DFT results

At the optB86b-vdW level, TaMoC₂ (P4/mmm, #123) shows a K_0 of 337 GPa.
At the PET-OMAD-S (machine-learned potential) level, GaNbC₂ (P3m1, #156) shows a K_0 of 155 GPa.
Experiment gives ZrGeO4 (I41/a) a bulk modulus of 238 GPa (high-pressure angle-dispersive powder X-ray diffraction). According to rigid-ion Morse (force field), ZrGeO₄ (Cmmm, #65) has a K_0 of 275 GPa.
At the PET-OMat-S (machine-learned potential) level, In₂Al₂GaSb₅ (C2, #5) shows a K_0 of 43 GPa.
Measurements on PbTiO3 (P4mm) find a bulk modulus of 81.56 GPa. According to PBEsol, cubic PbTiO₃ (Pm3̄m, #221) has a K_0 of 190 GPa.
At the PBEsol level, TaSi (Cmmm) shows a K_0 of 193 GPa.
At the PET-OMat-S (machine-learned potential) level, TiRu₂NbO₈ (Cmmm, #65) shows a K_0 of 214 GPa.
At the PET-OMat-S (machine-learned potential) level, BeFeCo₂ (P4/mmm, #123) shows a K_0 of 169 GPa.
When PbSe (Fm-3m) is measured, the bulk modulus is 54.1 GPa (298 K). At the PBE level, rock-salt PbSe (Fm-3m) shows a K_0 of 47 GPa.
According to MACE-MPA-0 (machine-learned potential), Ti₇IrSi₈ (Pm, #6) has a K_0 of 146 GPa.
At the MACE-MPA-0 (machine-learned potential) level, SnSi₄C (P3m1, #156) (remark: doubtful: it relaxed to a cell whose proportions differ from the given one's by over 8%) shows a K_0 of 62 GPa.
According to SevenNet-l3i5 (machine-learned potential), Cu2InAlO4 (P-3m1) has a K_0 of 148 GPa.
At the MACE-MPA-0 (machine-learned potential) level, CdMn₂SnO₆ (R3, #146) shows a K_0 of 158 GPa.
According to PET-OMat-S+D3(BJ) (machine-learned potential), InGa₃Sb₄ (P4̄m2, #115) has a K_0 of 48 GPa.
At the MACE-MPA-0 (machine-learned potential) level, Ga2AlSbAs2 (Imm2) shows a K_0 of 57 GPa.
At the PW91 level, SrI2 (Fm-3m) shows a K_0 of 24 GPa.
At the r²SCAN+rVV10 level, W₃MoTe₈ (P6̄m2, #187) shows a K_0 of 40 GPa.
According to PBE, NbPtSi (F4̄3m, #216) has a K_0 of 177 GPa.
At the SevenNet-0 (machine-learned potential) level, IrAg3N (Pm-3m) shows a K_0 of 135 GPa.
According to PBEsol, AgLuS₂ (R3̄m, #166) has a K_0 of 80 GPa.
Experiment gives W (Im-3m) a bulk modulus of 311 GPa (bcc). According to LDA, W has a K_0 of 341 GPa.
According to MACE-MPA-0 (machine-learned potential), Fe₂Co₂₁B₆ (Fm3̄m, #225) has a K_0 of 227 GPa.
According to PET-OMat-S (machine-learned potential), SnSi3 (Cmcm) (on the lattice of GeSi3) has a K_0 of 114 GPa.
According to PBEsol, half-Heusler ZrNiGe has a K_0 of 152 GPa.
According to PET-OMat-S (machine-learned potential), ScMn₂Sb₂ (P3̄m1, #164) has a K_0 of 37 GPa.
According to EAM (force field), Fe₅W₃ (Im3̄m, #229) has a K_0 of 257 GPa.
At the PET-MAD-S 1.6 (machine-learned potential) level, CuAl (Pm-3m) (on the lattice of NiAl) shows a K_0 of 186 GPa.
According to PBE, Pb3Si (P63mc) has a K_0 of 30 GPa.
At the PET-OMAD-S (machine-learned potential) level, InGaSb₂N₄ (R3m, #160) shows a K_0 of 91 GPa.
According to PET-OMat-S (machine-learned potential), Ta₃Mn₃Sb₂ (Pmm2, #25) has a K_0 of 102 GPa.
According to PET-OMAD-S (machine-learned potential), HgZnS2 (P4/mmm) has a K_0 of 84 GPa.
At the PBEsol level, CSi₃ (P3m1, #156) shows a K_0 of 108 GPa.